Computed values

1. PtNi7Ge7Si in Cm, No. 8, +0.8% biaxial strain in the (001) plane: PBEsol mean density of states in a window of roughly ±0.4 eV centred on EF 0.316 states/eV per atom, elastic strain energy 1.134 meV/atom, mean in-plane normal stress in the tension-positive convention 1.479 GPa
2. Al4ZrC4 in P-3m1, +1.5% shear strain between [11-20] and [0001]: r2SCAN mean density of states in a window of roughly ±0.4 eV centred on EF 0.104 states/eV per atom, elastic strain energy 1.026 meV/atom, σ_shear 1.877 GPa
3. Hf4Zr2CS5 in Cm: rSCAN mean density of states in a window of roughly ±0.4 eV centred on EF 0.365 states/eV per atom
4. ScB2P3 in Cmcm: rev-vdW-DF2 mean density of states in a window of roughly ±0.4 eV centred on EF 0.267 states/eV per atom
5. TaMo3S6Se2 in Pm, No. 6, -1% biaxial strain in the (001) plane: GFN1-xTB (tight binding) mean density of states in a window of roughly ±0.4 eV centred on EF 0.344 states/eV per atom
6. Ti4MgZnS8 in F-43m, No. 216, on the lattice of Sc4MgZnS8: PBEsol mean density of states in a window of roughly ±0.4 eV centred on EF 0.655 states/eV per atom, spin polarisation of the electronic states near the Fermi level 44.65 %
7. NaLaAg10 in P6/mmm, No. 191: PBEsol mean density of states in a window of roughly ±0.4 eV centred on EF 0.404 states/eV per atom
8. Be3Ti in R-3m, No. 166, +2.4% uniaxial strain along [11-20], other dimensions held: PBEsol mean density of states in a window of roughly ±0.4 eV centred on EF 0.533 states/eV per atom, spin polarisation of the electronic states near the Fermi level -9.13 %, largest local magnetic moment (spin contribution) 0.598 μB, elastic strain energy 4.498 meV/atom, uniaxial stress (+ tensile, − compressive) 5.843 GPa
9. NbWTi2O8 in P2/m, No. 10, -2% biaxial strain in the (010) plane: PBEsol mean density of states in a window of roughly ±0.4 eV centred on EF 0.530 states/eV per atom, elastic strain energy 12.02 meV/atom, mean in-plane normal stress in the tension-positive convention -8.115 GPa
10. HfTi4Se10 in P-3m1, No. 164: LDA (VWN) mean density of states in a window of roughly ±0.4 eV centred on EF 0.316 states/eV per atom
11. one-dimensional long-period superstructure PdCu3 in P4/mmm, at 1.5 GPa: vdW-DF-C09 mean density of states in a window of roughly ±0.4 eV centred on EF 0.283 states/eV per atom
12. Nb5Ga13 in Cmmm, No. 65, -1% uniaxial strain along [001]: PBE mean density of states in a window of roughly ±0.4 eV centred on EF 0.277 states/eV per atom, elastic strain energy 0.796 meV/atom, uniaxial stress (+ tensile, − compressive) -1.514 GPa
13. VWO5 in Pmn2_1, No. 31, -1.2% biaxial strain in the (001) plane: r2SCAN mean density of states in a window of roughly ±0.4 eV centred on EF 0.128 states/eV per atom, spin polarisation of the electronic states near the Fermi level 76.79 %, largest local magnetic moment (spin contribution) 0.913 μB, elastic strain energy 3.359 meV/atom, mean in-plane normal stress in the tension-positive convention -3.173 GPa
14. tungsten trisulphide (WS3) in P6/mmm, No. 191, at 6 GPa: r2SCAN mean density of states in a window of roughly ±0.4 eV centred on EF 0.486 states/eV per atom
15. TaTi3Si8 in Pmm2, No. 25: PBE+SOC mean density of states in a window of roughly ±0.4 eV centred on EF 0.335 states/eV per atom
16. HfTaAlC in P-3m1, No. 164, P-3m1 order with 0% unlike pairs: r2SCAN mean density of states in a window of roughly ±0.4 eV centred on EF 0.303 states/eV per atom
17. MgZnPt6O8 in Pm-3, No. 200: PBE (remark: doubtful) mean density of states in a window of roughly ±0.4 eV centred on EF 0.313 states/eV per atom
18. Co4NiSi10 in R-3m: r2SCAN mean density of states in a window of roughly ±0.4 eV centred on EF 0.262 states/eV per atom
19. La2IrIn8 in P4/mmm, No. 123, +3.6% biaxial strain in the (001) plane: r2SCAN mean density of states in a window of roughly ±0.4 eV centred on EF 0.423 states/eV per atom, elastic strain energy 24.26 meV/atom, mean in-plane normal stress in the tension-positive convention 3.869 GPa
20. Pd8In3Bi in P-6m2, No. 187: PBE mean density of states in a window of roughly ±0.4 eV centred on EF 0.457 states/eV per atom
21. Ti7NiSi8 in Pm: PBEsol mean density of states in a window of roughly ±0.4 eV centred on EF 0.582 states/eV per atom
22. MnCoPt in I4mm: PBEsol mean density of states in a window of roughly ±0.4 eV centred on EF 1.196 states/eV per atom, largest local magnetic moment (spin contribution) 2.861 μB
23. nickel germanide (NiGe) in Pnma, No. 62, on the lattice of PtGe: PBE mean density of states in a window of roughly ±0.4 eV centred on EF 0.497 states/eV per atom
24. MnPtSb in P-43m: SCAN (remark: doubtful) mean density of states in a window of roughly ±0.4 eV centred on EF 0.511 states/eV per atom
25. Sc2Ge2Te5 in P3m1, No. 156: rev-vdW-DF2 mean density of states in a window of roughly ±0.4 eV centred on EF 0.208 states/eV per atom, energy difference ΔE with respect to the P-3m1 arrangement having 29% dissimilar-atom pairs 11.10 meV/atom
26. Nb3TaO8 in C222, No. 21, at 16 GPa: PBE (remark: doubtful: the average over energy may be far from the value at the Fermi level itself, and can even change the other way) mean density of states in a window of roughly ±0.4 eV centred on EF 0.178 states/eV per atom
27. Ru2CoPdSi8 in R3m, No. 160, at 9 GPa: WC mean density of states in a window of roughly ±0.4 eV centred on EF 0.336 states/eV per atom
28. SRO (SrRuO3) in Imma, No. 74: PBEsol mean density of states in a window of roughly ±0.4 eV centred on EF 0.532 states/eV per atom, spin polarisation of the electronic states near the Fermi level -20.98 %, largest local magnetic moment (spin contribution) 0.942 μB [experiment: SrRuO3 (Pnma): ordered moment 1.4 μB (for Ru, neutron powder diffraction)]
29. Pd3As in I-4, No. 82, +2% biaxial strain in the (001) plane: rSCAN mean density of states in a window of roughly ±0.4 eV centred on EF 0.419 states/eV per atom
30. Au4In7Bi in Amm2, No. 38, +2.4% biaxial strain in the (100) plane, other dimensions held: RPBE mean density of states in a window of roughly ±0.4 eV centred on EF 0.387 states/eV per atom, mean in-plane normal stress in the tension-positive convention 2.218 GPa
31. LiV2O4 in Fd-3m, No. 227, -4.5% uniaxial strain along [001], other dimensions held: LDA mean density of states in a window of roughly ±0.4 eV centred on EF 0.638 states/eV per atom, spin polarisation of the electronic states near the Fermi level 47.61 %, largest local magnetic moment (spin contribution) 0.864 μB
32. Ga2AlN2P in P3m1, No. 156: optB88-vdW mean density of states in a window of roughly ±0.4 eV centred on EF 0.066 states/eV per atom